Simulation summary

PBEsol gives Pu4YCo3 (I4/mcm) (remark: doubtful) a volume of 19.0 Å³/atom.
PET-OMAD-S (machine-learned potential) gives Ga2Al2B3As7 (R3m) (+1.5% (0001) biaxial strain) a volume of 19.1 Å³/atom.
HISS predicts that NbCo2B4 (Immm) has a volume of 8.1 Å³/atom.
SevenNet-l3i5 (machine-learned potential) gives NaSbO3 (Cmcm) a volume of 11.9 Å³/atom. When NaSbO3 (R-3) is measured, the volume is 12.92 Å³/atom (diffraction).
PET-OMAD-S (machine-learned potential) predicts that Ga4NP2As (P3m1) (P3m1 ordering, 40% unlike pairs) has a volume of 18.4 Å³/atom.
r2SCAN predicts that Ca2Ge4Se3S3 (P2/m) has a volume of 22.6 Å³/atom.
SCAN+rVV10 gives KP3O8 (C2/m) a volume of 11.9 Å³/atom.
PBEsol predicts that Cr4IrCoSi2 (P-4m2) (remark: doubtful) has a volume of 11.6 Å³/atom.
GFN1-xTB (tight binding) gives Pd8Ag (I4/mmm) (+3.6% (001) biaxial strain) a volume of 16.3 Å³/atom.
PET-OMat-S (machine-learned potential) predicts that Co2Pt7 (P-31m) has a volume of 14.8 Å³/atom.
MEAM (force field) gives MnFeCo6 (Pmmm) a volume of 11.3 Å³/atom.
PBEsol predicts that Ba2MnB2O6 (C2/m) (spins alternating (001) planes) has a volume of 12.7 Å³/atom.
r²SCAN+rVV10 predicts that Ti2CoRuGe2 (Pmc21) has a volume of 14.3 Å³/atom.
PET-OMat-S (machine-learned potential) gives Ni5GeSi (P4/mmm) a volume of 11.8 Å³/atom.
PBEsol predicts that ordered CdSe0.8Te0.2 (R3m) has a volume of 29.4 Å³/atom.
PET-OMAD-S (machine-learned potential) gives Ba2HfNbO6 (Fm-3m) (+3% (111) biaxial strain) a volume of 14.4 Å³/atom.
MACE-MPA-0 (machine-learned potential) predicts that Zr4N3 (R3m) (-1.6% (0001) biaxial strain) has a volume of 13.8 Å³/atom.
r2SCAN predicts that PbO2 (I41/amd) (+3% (100) biaxial strain) has a volume of 16.6 Å³/atom. In experiments on unstrained PbO2 (P42/mnm), the volume is 13.88 Å³/atom (diffraction).
r2SCAN predicts that Mg2Hf2SbAs (Cmcm) (-0.5% (001) biaxial strain) has a volume of 21.4 Å³/atom.
rev-vdW-DF2 predicts that Nb2MoTe6 (C2/m) (-0.5% (100) biaxial strain) has a volume of 26.3 Å³/atom.
HSE06 gives Hf6Co4Cu5Au (Amm2) a volume of 15.7 Å³/atom.
r2SCAN predicts that ReSTe (F-43m) (-3% [110] uniaxial strain) has a volume of 21.4 Å³/atom. In experiments on unstrained ReSTe (F-43m), the volume is 21.19 Å³/atom (diffraction).
HSE06 predicts that MoIrNi (P21/m) (-0.5% (001) biaxial strain) has a volume of 13.1 Å³/atom.
SevenNet-0 (machine-learned potential) predicts that Ni3AgCuAl3 (Pmm2) has a volume of 13.1 Å³/atom.
HSE06 predicts that Hf3Sn (P63/mmc) has a volume of 21.6 Å³/atom.
r2SCAN gives Rh (R-3m) (under 6 GPa pressure) a volume of 13.5 Å³/atom. In the lab, Rh (Fm-3m) at ambient pressure shows a volume of 13.75 Å³/atom (diffraction).
LDA predicts that C10H10Br6IN2P (C2/m) (at 3 GPa) has a volume of 12.7 Å³/atom.
MACE-MPA-0 (machine-learned potential) gives Ta3W2Mo3 (Pmmm) (+1% (001) biaxial strain) a volume of 16.8 Å³/atom.
PET-OMat-S (machine-learned potential) gives RuCoPbO6 (P312) (-0.75% [0001] uniaxial strain) a volume of 12.5 Å³/atom.
MACE-MPA-0 (machine-learned potential) gives Zn2SbTi3O8 (R-3m) a volume of 12.0 Å³/atom.
PET-OMat-S (machine-learned potential) gives YbPt (Pm-3m) (-1.2% (111) biaxial strain) a volume of 20.0 Å³/atom. When unstrained YbPt (Pnma) is measured, the volume is 20.63 Å³/atom (diffraction).
r2SCAN predicts that Li3ReH6 (Fm-3m) has a volume of 8.8 Å³/atom.